DFT results

[r²SCAN+rVV10] Ag(C4H6N2S)(NO3) (P-1): density = 2.51 g/cm³, energy above competing phases = 458 meV/atom, cohesive energy = 4.24 eV/atom
[r²SCAN+rVV10] YAsS (Pnma): volume = 20.6 Å³ per atom
[r²SCAN+rVV10] CsBi4Se7 (C2/m): density = 6.29 g/cm³, energy above competing phases = 28 meV/atom, cohesive energy = 3.07 eV/atom
[DFT-r2SCAN] FeCo4Ni4(211) surface (I4/mmm): surface energy = 2.56 J/m²
[DFT-r2SCAN] Nd2Co2Ga (Immm): bulk modulus = 74 GPa
[DFT-r2SCAN] ScCrTeO6 (P-31c): formation energy = -2.29 eV per atom
[HSE06+D3] ZnC4O4N6H10Cl2 (P2_1/c): calculated band gap = 6.24 eV
[r²SCAN, with a core hole] Hg2CdZnS4 (I-42m), element: Cd: mean Cd 3d5/2 binding energy with a core hole = 404.27 eV, range of the Cd 3d5/2 binding energies over the sites = 0.00 eV
[r²SCANh] α-Sr2VO4 (I4/mmm): calculated band gap = 1.63 eV [experiment: Sr2VO4 (I4/mmm): band gap = 0.2 eV (film, optical conductivity)]
[DFT-r2SCAN] W56Mo8O (Cm), no spin: density = 17.95 g/cm³, cohesive energy = 7.59 eV/atom, states at Fermi level = 0.389 per eV per atom
[DFT-r2SCAN] Y2Co7B3 (P6/mmm): volume = 11.5 Å³ per atom
[r²SCAN+rVV10] RbCu3S2 (P-3m1): net magnetic moment = 0.00 μB per atom
[r²SCAN+U+rVV10] Ni2Mn3O8 (C2/m), (100) surface: ionization potential = 5.91 eV
[r²SCAN+U] PbNi7Ge12O32 (Cm): density = 6.03 g/cm³, energy above competing phases = 110 meV/atom
[DFT-HSE06] orthorhombic silver indium sulfide: calculated least direct gap = 1.61 eV [experiment: band gap = 1.96 eV (orthorhombic, single crystal)]
[DFT-r2SCAN] Ag2CdSiS4 (Pc): calculated band gap = 1.87 eV [experiment: Ag2CdSiS4 (Pmn21): band gap = 2.56 eV (powder, diffuse reflectance)]
[r²SCAN+U] BaMn2Si2O7 (C2/c), neutral missing manganese atom: change of the net moment by a vacancy = 3 μB
[r²SCANh] Sr16Ge15SiO48 (Fm-3m): calculated band gap = 2.09 eV
[DFT-r2SCAN] Hf4C3Sb (P6_3/mmc): density = 12.21 g/cm³, energy above competing phases = 5 meV/atom, cohesive energy = 7.36 eV/atom, states at Fermi level = 0.22 per eV per atom
[DFT-r2SCAN] Mn2Ge3O8 (C2/m): largest atomic moment = 4.14 μB, magnetisation = 0.00 T, lead of parallel spins over the best other order = -5 meV per magnetic atom
[HSEsol] Ba6PtTi5O18 (P3m1): calculated band gap = 3.47 eV
[r²SCAN+rVV10] Ag2CdGeTe2Se2 (C2), (100) surface (remark: may be polar): surface energy = 0.82 J/m²
[DFT-r2SCAN] chalcopyrite silver aluminum sulfide: bulk modulus = 70 GPa
[DFT-r2SCAN] Ti7PtAl24 (P4/mmm): volume = 15.6 Å³ per atom
[r²SCAN+U+rVV10] In2MoO6 (P4_2/mnm): net magnetic moment = 0.00 μB per atom
[r²SCAN+D4] NbWS4(100) surface (Pmmn): surface energy = 0.17 J/m²
[r²SCAN+U] Cu8CoAl15O32 (C2/m): formation energy = -2.52 eV per atom
[band alignment (HSE06, as a correction to r²SCAN+rVV10)] GaSiO3(10-11) surface (P-31m) (remark: about 0.7 eV less on a face of like energy): limiting barrier from silicon by HSE06 = 2.12 eV, barrier for holes from silicon by HSE06 at the most stable face = 2.12 eV
[DFT-r2SCAN] MnNi3Ga (Amm2), elements: metals: energy of the cheapest swap of two unlike atoms = 0.07 eV
[DFT-r2SCAN] Ir2BeGa (Fm-3m), phosphorus interstitial: binding energy of one added P atom = -3.08 eV, volume that one added P atom takes up = 18.2 Å³, change of the cell's net moment with one P atom added = 0.00 μB
[RPBE] tetragonal indium monotelluride(110) surface (remark: relaxed again to a volume 9% larger than its try's): adsorption energy of S by RPBE = 0.50 eV
[r²SCAN+rVV10] GdSiI (P-3m1): net magnetic moment = 0.00 μB per atom